{"compound": "SrCuOS", "space_group": "#6", "system": "uniaxially strained by -3% along [100]", "method": "MACE-MPA-0 (machine-learned potential)", "cell volume per atom [Å^3/atom]": 17.9}
{"compound": "CuPd5P2As2", "space_group": "#42", "system": "ε_biax = -1.2% in the (010) plane", "method": "PET-OMat-S (machine-learned potential)", "cell volume per atom [Å^3/atom]": 18.1}
{"compound": "Ga2B2N3As", "space_group": "Pmm2", "system": "at 4 GPa", "method": "r2SCAN+rVV10", "cell volume per atom [Å^3/atom]": 12.8}
{"compound": "Mg2TiSiO6", "space_group": "#146", "system": "ε_biax = +1.6% in the (10-10) plane", "method": "DFT-PBE", "cell volume per atom [Å^3/atom]": 10.0}
{"compound": "Pb3CGe2", "space_group": "#119", "method": "PET-OMat-S (machine-learned potential)", "cell volume per atom [Å^3/atom]": 28.3}
{"compound": "LuGaO3", "space_group": "C2/m", "method": "DFT-PBE", "cell volume per atom [Å^3/atom]": 12.3}
{"compound": "Ca2SnO4", "space_group": "#55", "method": "rigid-ion Morse (force field)", "cell volume per atom [Å^3/atom]": 13.2, "experiment": "volume 13.02 Å³/atom (diffraction)"}
{"compound": "Nb3TiO8", "space_group": "Cmmm", "method": "DFT-r2SCAN", "cell volume per atom [Å^3/atom]": 11.5}
{"compound": "rock-salt SnS", "space_group": "Fm-3m", "method": "DFT-PBE", "cell volume per atom [Å^3/atom]": 25.3, "experiment": "volume 24.39 Å³/atom (diffraction)"}
{"compound": "LiScBi2O7", "space_group": "#5", "method": "DFT (LDA)", "cell volume per atom [Å^3/atom]": 13.2}
{"compound": "In5N2P3", "space_group": "Cm", "method": "PET-OMat-S (machine-learned potential)", "cell volume per atom [Å^3/atom]": 22.1}
{"compound": "ordered Ga0.5Al0.5P0.75As0.25", "space_group": "#6", "system": "ε_biax = +2.4% in the (100) plane", "method": "PET-OMAD-S (machine-learned potential)", "cell volume per atom [Å^3/atom]": 21.6}
{"compound": "karrooite (MgTi2O5)", "method": "CHGNet 0.3.0 (machine-learned potential)", "cell volume per atom [Å^3/atom]": 11.7, "experiment": "volume 11.37 Å³/atom (diffraction)"}
{"compound": "Cs2InSbBr6", "space_group": "#225", "system": "ε_biax = -2% in the (111) plane", "method": "PET-OMat-S (machine-learned potential)", "cell volume per atom [Å^3/atom]": 41.5}
{"compound": "TaAlN2", "space_group": "P-3m1", "method": "DFT-r2SCAN", "cell volume per atom [Å^3/atom]": 9.6}
{"compound": "AgAu4Al", "space_group": "#187", "method": "BLYP", "cell volume per atom [Å^3/atom]": 19.0}